Computed values

Task: estimate the DFT-r2SCAN result for AlF₃ in Pm3̄m, No. 221 (-2% equibiaxial strain in (001)).
Answer: mean electron mass 0.57 electron masses

Task: estimate the DFT-PBEsol result for Cd₂Ta₂O₇ in Fd3̄m, No. 227 (-1.5% equibiaxial strain in (001)).
Answer: computed smallest direct gap 2.385 eV

Q: What does DFT-PBEsol give for Ni₆TiSi₂ in P6̄, No. 174 (under 9 GPa pressure)?
A: The volume is 10.6 Å³ per atom.

Task: estimate the DFT-PBEsol result for ordered Ge₀.₅Sn₀.₅O₂ in P4̄2₁m, No. 113 (remark: without LO-TO splitting).
Answer: top optical phonon 782 cm⁻¹

Task: estimate the DFT-PBEsol result for Pb₂HfSnO₆ in I4/m, No. 87 (under 8 GPa pressure).
Answer: computed smallest direct gap 2.357 eV

Task: estimate the PBE0@PBE result for ordered GaSe₀.₂₅S₀.₇₅ in P3m1, No. 156 (-2.4% equibiaxial strain in (0001)).
Answer: computed smallest direct gap 3.597 eV

Q: What does DFT-PBE give for LiAg2 in Fd-3m (+2% biaxial strain in the (001) plane)?
A: The density of states within about 0.2 eV of the Fermi level is 0.322 states/eV per atom, the energy relative to the unstrained cell is 2.744 meV/atom and the mean in-plane stress, positive in tension is 1.132 GPa.

Q: What does PBE+U give for EuPd₆Si₆ in Ibam, No. 72?
A: The largest spin moment on one atom is 6.710 μB.

Q: What does vdW-DF-cx give for LiMg₆GaO₈ in P4/mmm, No. 123 (uniaxial strain ∥ [110]: -1%)?
A: The mean electron mass is 0.43 electron masses.

Q: What does DFT-PBEsol give for siderite (FeCO₃) (ferromagnetic order)?
A: The net moment is 0.80 μB per atom.

Task: estimate the GW (G0W0 from PBE) result for Al2SeS in P-6m2 (on the lattice of Ga2SeS).
Answer: computed smallest direct gap 3.224 eV

Task: estimate the DFT-PBEsol result for Ba2TiPbO6 in Fm-3m (-1.2% biaxial strain in the (001) plane).
Answer: density 7.504 g/cm³, mean distance to the nearest neighbour 2.158 Å, shortest distance from O to its first shell of neighbours 1.942 Å, longest distance from O to its first shell of neighbours 2.182 Å and strain normal to the (001) plane 0.835 %

Q: What does DFT-PBE give for Zr₂Co₁₂P₇ in P6̄, No. 174?
A: The volume is 11.6 Å³ per atom.

Task: estimate the PET-OMat-S (machine-learned potential) result for chalcopyrite AgInS₂ in I4̄2d, No. 122 (+1% equibiaxial strain in (110)).
Answer: volume 25.5 Å³ per atom
In experiments on unstrained AgInS2 (I-42d), the volume is 24.16 Å³/atom (diffraction).

Task: estimate the DFT-PBEsol result for orthorhombic KNbO₃ (remark: doubtful).
Answer: mean distance to the nearest neighbour 2.077 Å and longest distance from K to its first shell of neighbours 2.960 Å

Task: estimate the PBE0@PBE result for ordered InOCl₀.₅Br₀.₅ in Pmm2, No. 25 (+2.25% [100]/[001] shear strain).
Answer: computed band gap 3.89 eV

Task: estimate the DFT (LDA) result for ZnSnN₂ in R3̄m, No. 166 (same cell size and shape as ZnGeN₂).
Answer: shear modulus (Hill average) 165.0 GPa, Young's modulus (Hill average) 432.4 GPa, elastic constant C11 676.8 GPa, elastic constant C12 278.9 GPa and elastic constant C13 230.5 GPa

Task: estimate the PBE+D3(BJ) result for AuAgO₈Br₂ in R3m, No. 160 (under 3 GPa pressure).
Answer: computed smallest direct gap 0.824 eV

Task: estimate the DFT-PBE result for Nb4AsP3 in Cc (Cc order with 38% unlike pairs).
Answer: volume 16.4 Å³ per atom

Task: estimate the DFT-PBE result for Pb₂ScTaO₆ in Pmm2, No. 25 (remark: without LO-TO splitting).
Answer: top optical phonon 721 cm⁻¹
In experiments on Pb2ScTaO6 (Fm-3m), the highest zone-centre phonon is 823 cm⁻¹ (single crystal, Raman scattering).

Task: estimate the HSE03 result for TiRuIrAl in P4mm, No. 99.
Answer: computed band gap 0.00 eV

Q: What does DFT-PBE give for NbC in P6₃/mmc, No. 194 (same cell size and shape as NbN) (remark: without LO-TO splitting)?
A: The top optical phonon is 722 cm⁻¹.

Task: estimate the PBE+D3(BJ) result for SnO in Pmn2₁, No. 31 (uniaxial strain ∥ [001]: +0.5%).
Answer: energy relative to the unstrained cell -0.023 meV/atom and uniaxial stress, positive in tension 0.060 GPa

Q: What does HSEsol give for a two-dimensional structure of PtZrSnSe₆?
A: The ionization potential is 6.21 eV.